DFT results

Ga2NP [P3m1], on the lattice of Al2NP | PBEsol (remark: without LO-TO splitting) | ω_max(Γ) 588 cm-1
trigonal Cu3TaTi2 [P3m1] | EAM (force field) (remark: without LO-TO splitting) | ω_max(Γ) 269 cm-1
trigonal Ga5CdLi6 [P3m1] | SevenNet-0 (machine-learned potential) (remark: without LO-TO splitting) | ω_max(Γ) 286 cm-1
tetragonal GaIn5As6 [P-4m2], at 1.5 GPa | PBEsol (remark: without LO-TO splitting) | ω_max(Γ) 246 cm-1
tetragonal lutetium tantalate (LuTaO4) [P-4m2] | SevenNet-l3i5 (machine-learned potential) (remark: without LO-TO splitting) | ω_max(Γ) 676 cm-1
cubic perovskite strontium titanate, +0.8% biaxial strain in the (110) plane | rigid-ion Morse (force field) (remark: without LO-TO splitting) | ω_max(Γ) 688 cm-1; vs measured: unstrained SrTiO3 (cubic perovskite, Pm-3m): highest zone-centre phonon = 546 cm⁻¹ (earlier experimental reports)
WTiO4 [Cmmm] | PBEsol (remark: without LO-TO splitting) | ω_max(Γ) 689 cm-1
orthorhombic Pb2HfBa3O9 [Amm2] | SevenNet-l3i5 (machine-learned potential) (remark: without LO-TO splitting) | ω_max(Γ) 696 cm-1
tetragonal GaIn4As2Sb3 [I-4m2] | SevenNet-0 (machine-learned potential) (remark: without LO-TO splitting) | ω_max(Γ) 208 cm-1
InGaPAs [P3m1], +2.4% biaxial strain in the (0001) plane | LDA (remark: without LO-TO splitting) | ω_max(Γ) 320 cm-1
tetragonal Ni4PdCo2Fe [P-4m2] | EAM (force field) (remark: without LO-TO splitting) | ω_max(Γ) 300 cm-1
monoclinic ordered Hf0.5Ti0.5I4 [P2] | SevenNet-l3i5+D3(BJ) (machine-learned potential) (remark: without LO-TO splitting) | ω_max(Γ) 249 cm-1
boron antimonide (BSb), free-standing 2D crystal | r2SCAN (remark: without LO-TO splitting) | ω_max(Γ) 721 cm-1
BaPI [Cc], +0.8% biaxial strain in the (010) plane | PET-OMat-S (machine-learned potential) (remark: without LO-TO splitting) | ω_max(Γ) 173 cm-1
orthorhombic TiHf2Se6 [Immm] | MACE-MPA-0 (machine-learned potential) (remark: doubtful: it relaxed to a cell whose proportions differ from the given one's by over 8%; without LO-TO splitting) | ω_max(Γ) 193 cm-1
ScTaC2 [R-3m] | PBEsol (remark: without LO-TO splitting) | ω_max(Γ) 715 cm-1
AlInO3, free-standing 2D crystal, on the lattice of GaAlO3 | PET-OMat-S (machine-learned potential) (remark: without LO-TO splitting) | ω_max(Γ) 699 cm-1
rutile hafnium oxide [P42/mnm] | LDA (remark: without LO-TO splitting) | ω_max(Γ) 818 cm-1; vs measured: HfO2 (monoclinic, P21/c): highest zone-centre phonon = 774 cm⁻¹ (highest Raman-active mode, Raman spectroscopy)
NaInF4 [R-3m] | PBE (remark: without LO-TO splitting) | ω_max(Γ) 440 cm-1
orthorhombic GaInAsSb [Pmm2] | PET-OMat-S (machine-learned potential) (remark: without LO-TO splitting) | ω_max(Γ) 210 cm-1
hexagonal boron nitride (BN) [P63/mmc] | rVV10 (remark: without LO-TO splitting) | ω_max(Γ) 1330 cm-1; vs measured: highest zone-centre phonon = 1370 cm⁻¹ (hexagonal, Lorentz oscillator parameters from literature infrared data)
zinc-blende ZnS | CHGNet 0.3.0 (machine-learned potential) (remark: without LO-TO splitting) | ω_max(Γ) 228 cm-1; vs measured: highest zone-centre phonon = 277 cm⁻¹ (Raman scattering at room temperature)
cubic HgCs2S [Fm-3m] | PET-OMAD-S+D3(BJ) (machine-learned potential) (remark: without LO-TO splitting) | ω_max(Γ) 117 cm-1
ordered GeS0.5Se0.5, free-standing 2D crystal, +1% biaxial strain in its plane | SevenNet-l3i5 (machine-learned potential) (remark: without LO-TO splitting) | ω_max(Γ) 267 cm-1
MgCdSn2O6 [R3] | MACE-MPA-0 (machine-learned potential) (remark: without LO-TO splitting) | ω_max(Γ) 601 cm-1
alpha-bismuth triborate [C2], -0.8% uniaxial strain along [001] | PBEsol (remark: without LO-TO splitting) | ω_max(Γ) 1458 cm-1; vs measured: unstrained BiB3O6 (C2): highest zone-centre phonon = 1484 cm⁻¹ (single crystal, 300 K, polarized infrared reflectivity)
trigonal hafnium ditelluride (HfTe2) [P-3m1], -1.2% uniaxial strain along [0001] | PBE+D3(BJ) (remark: without LO-TO splitting) | ω_max(Γ) 186 cm-1
orthorhombic tin dioxide (SnO2) [Pbcn], on the lattice of TiO2 | r2SCAN (remark: without LO-TO splitting) | ω_max(Γ) 903 cm-1; vs measured: unstrained SnO2 (P42/mnm): highest zone-centre phonon = 781 cm⁻¹ (Raman)
D022 titanium trialuminide | LDA (remark: without LO-TO splitting) | ω_max(Γ) 357 cm-1
antiperovskite SnCa3O, +1.5% biaxial strain in the (001) plane | PBEsol (remark: without LO-TO splitting) | ω_max(Γ) 319 cm-1
orthorhombic TiVHf2N4 [Cmmm] | PET-OMat-S (machine-learned potential) (remark: without LO-TO splitting) | ω_max(Γ) 640 cm-1
trigonal CaBaSb4O12 [P-31m] | MACE-MPA-0+D3(BJ) (machine-learned potential) (remark: without LO-TO splitting) | ω_max(Γ) 656 cm-1